Crystal  Space group  Case  measured  Theory  Remark  Average volume per atom [A^3/atom]
Cl  No. 217  -  Cl (Cmce): volume = 28.86 Å³/atom (113 K, diffraction)  PET-OMAD-S+D3(BJ) (machine-learned potential)  -  40.6
LuFeSi  No. 63  -  -  DFT-r2SCAN  doubtful: it relaxed to a cell whose proportions differ from the given one's by over 8%  16.6
MgZn2SeTe2  No. 156  -  -  DFT-r2SCAN  -  27.9
D022 VPt3  I4/mmm  +2.4% biaxial strain in the (001) plane  unstrained VPt3 (I4/mmm): volume = 14.58 Å³/atom (diffraction)  DFT-PBEsol  -  14.7
SrAuTeF  No. 129  -  -  DFT-PBEsol  -  21.5
Ga2S3  I41md  -2% uniaxial strain along [001]  unstrained Ga2S3 (Cc): volume = 21.34 Å³/atom (294 K, diffraction)  DFT-r2SCAN  -  24.0
MnFe2Ni  No. 123  -  -  DFT-r2SCAN  doubtful  12.2
Sc2Ni9Ga  No. 123  -  -  HSEsol  doubtful  11.7
HfZrTaNbSn2  Ama2  -  -  PET-OMAD-S (machine-learned potential)  -  20.6
Cr7Ge  No. 200  -  -  DFT-r2SCAN  -  11.7
PbSnTe2  Amm2  -  -  rev-vdW-DF2  -  32.8
TaSi2  C2/m  -  TaSi2 (P6422): volume = 14.47 Å³/atom (diffraction)  PET-OMAD-S (machine-learned potential)  -  15.9
stannite Cu2ZnGeSe4  I-42m  -  volume = 21.73 Å³/atom (diffraction)  SCAN  -  21.6
InAg2Sb  P21/m  -  -  DFT-PBEsol  -  21.2
MgPbSn2Te4  No. 10  -  -  PET-OMAD-S (machine-learned potential)  -  30.5
CoNiGeSi3  No. 160  -  -  DFT-HSE06  -  13.0
MgCd2Hg2Te5  No. 12  under an applied pressure of 2 GPa  -  DFT-r2SCAN  -  27.1
Zr3S4SeTe  No. 156  -  -  r²SCAN+D3(BJ)  -  24.4
Mg2Hg3Zn2Te7  No. 160  -  -  DFT-PBEsol  -  32.3
MgPb3Se2Te2  No. 65  -  -  MACE-MPA-0 (machine-learned potential)  -  30.7
TiSn3S8  No. 156  -1% axial strain in the [1-100] direction  -  SevenNet-l3i5+D3(BJ) (machine-learned potential)  -  21.6
Co4NiCu3  No. 166  under an applied pressure of 2.5 GPa  -  PET-OMat-S (machine-learned potential)  -  11.0
CTe2  No. 136  -  -  PET-OMat-S+D3(BJ) (machine-learned potential)  -  34.4
CaSc2O4  No. 62  +3% axial strain in the [010] direction  unstrained CaSc2O4 (Pnma): volume = 12.20 Å³/atom (diffraction)  DFT-r2SCAN  -  12.0
ZnRuPd6  No. 123  -  -  DFT-PBEsol  -  14.3
HfZrSbP  No. 187  -  -  DFT-PBEsol  -  20.3
MnCo2Pb  Fm-3m  -0.75% uniaxial strain along [001]  -  SevenNet-0 (machine-learned potential)  -  14.2
Hf2ZrSiC4  P3m1  P3m1 order with 40% unlike pairs  -  DFT-PBEsol  -  14.4
Ge4SSe3  Pm  -2% uniaxial strain along [010]  -  DFT (LDA)  doubtful: it relaxed to a cell whose proportions differ from the given one's by over 8%  21.5
C10H24P2O4  No. 12  -1% axial strain in the [001] direction  -  rVV10  -  9.3
YFeTl5  I4/mmm  -  -  DFT-PBEsol  -  23.8
In2GaP2As  Immm  at 15 GPa  -  DFT-PBEsol  -  17.3